Calculated properties

When orthorhombic tantalum(V) nitride (ε_biax = -0.5% in the (100) plane) is calculated with HSE, the calculated band gap is 2.19 eV. We ran ωB97X on triclinic C4H12F4O2Se2Sn2 in #2 and found that its calculated band gap is 9.26 eV. We ran HSE06+D3 on C5H12O4 in I-4 (at 2 GPa) and found that its calculated band gap is 6.94 eV. We ran HSE on tetragonal Cu3CS4 in #121 (ε = +1% along [001], all other strain components zero) and found that its calculated band gap is 0.00 eV. We ran DSH on monoclinic LiNaBi2S4 in #10 (same cell size and shape as LiNaBi2Se4) and found that its calculated band gap is 2.08 eV. We ran OFR2 on tetragonal MgSc2Ir in #123 (ε_biax = +1% in the (110) plane) and found that its calculated band gap is 0.00 eV. Experiment gives unstrained CuScS2 (P3m1) a band gap of 1.8 eV (optical absorption). When tetragonal CuScS2 in #115 (same cell size and shape as CuInS2) is calculated with HSE, the calculated band gap is 2.37 eV. Measurements on unstrained RuAl2 (Fddd) find a band gap of 0.3 eV (polycrystal, 95% dense, Arrhenius fit of resistivity above 500 K). We ran AM05 on TiSi2-type RuAl2 (ε_biax = +2% in the (001) plane) and found that its calculated band gap is 0.16 eV. When monoclinic TaPt3Se8 in #12 (-1.6% strain applied along the [001] axis) is calculated with HSE06+D3(BJ), the calculated band gap is 0.00 eV. We ran LDA on trigonal In2PAs in #156 (remark: doubtful: the gap is so narrow that the bands may be crossed or inverted) and found that its calculated band gap is 0.11 eV. When orthorhombic CrIr3 in #63 is calculated with HISS, the calculated band gap is 0.00 eV. We ran LDA on orthorhombic Sc2MnNi2 in #71 (remark: not the ground state) and found that its calculated band gap is 0.00 eV. We ran HLE16 on orthorhombic C4H11NO2Te in #31 (at a pressure of 3 GPa) and found that its calculated band gap is 2.81 eV. When monoclinic C5H8O3 in #15 is calculated with HSE06+D3, the calculated band gap is 8.11 eV. We ran r2SCAN+SOC on tetragonal Ti2TaSn in #131 (ε_biax = +2% in the (001) plane, all other strains zero) and found that its calculated band gap is 0.00 eV. When RuPdSb in F-43m is calculated with HSE, the calculated band gap is 0.00 eV. When orthorhombic GeN in #58 is calculated with HSE03, the calculated band gap is 1.65 eV. We ran r²SCAN on trigonal CaIrAlO6 in #163 (same cell size and shape as BaIrAlO6) (remark: doubtful: the gap is so narrow that the bands may be crossed or inverted) and found that its calculated band gap is 0.08 eV. We ran GLLB-SC on a sheet of GeBiSbSe4 and found that its calculated band gap is 1.20 eV. When orthorhombic AgC4As3 in #46 is calculated with HSE06+D3(BJ), the calculated band gap is 0.00 eV. We ran HSE on HgZnSeTe in Pmn21 (-1% uniaxial strain along [100]) (remark: doubtful) and found that its calculated band gap is 0.45 eV. When orthorhombic Mg2Cd2SSe2Te in #38 is calculated with HSE, the calculated band gap is 1.96 eV. We ran optB88-vdW on trigonal Ag4CuIn3 in #156 (ε_biax = +1.6% in the (11-20) plane, all other strains zero) and found that its calculated band gap is 0.00 eV. We ran HSE on Hf3NbO8 in Cmmm (-2% uniaxial strain along [001]) (remark: doubtful: a missing or small moment may come from starting with too little spin, or none) and found that its calculated band gap is 0.00 eV. When UPtSn in P-62m (+0.5% uniaxial strain along [1-100]) is calculated with HISS, the calculated band gap is 0.00 eV. We ran HSE12s on monoclinic CsRb3Pb2Sn2 in #6 and found that its calculated band gap is 0.00 eV. We ran B3LYP on triclinic C14H16Ag2N6O8 in #2 and found that its calculated band gap is 4.52 eV. In experiments on Ba2BiTaO6 (R-3), the band gap is 3.2 eV (film, 40 nm, optical absorption). We ran DD-RSH-CAM on rhombohedral Ba2BiTaO6 in #148 and found that its calculated band gap is 4.19 eV. In experiments on Mn3Si (Fm-3m), the band gap is 0 eV (metallic, no gap). We ran HSE on hexagonal trimanganese silicide (Mn3Si) in #194 (120-degree spin ordering) and found that its calculated band gap is 0.00 eV. Experiment gives NaTaO3 (Pnma) an optical gap of 4.0 eV (at room temperature, from the onset of optical absorption). When cubic NaTaO3 in Pm-3m is calculated with HSE, the calculated band gap is 3.77 eV. We ran HSE on monoclinic tantalum diarsenide (TaAs2) in #12 ([010], [001] shear strain component = +0.75%) and found that its calculated band gap is 0.00 eV. When cubic BaSrHgPb in #216 is calculated with sX-LDA (remark: doubtful: the gap is so narrow that the bands may be crossed or inverted), the calculated band gap is 0.09 eV.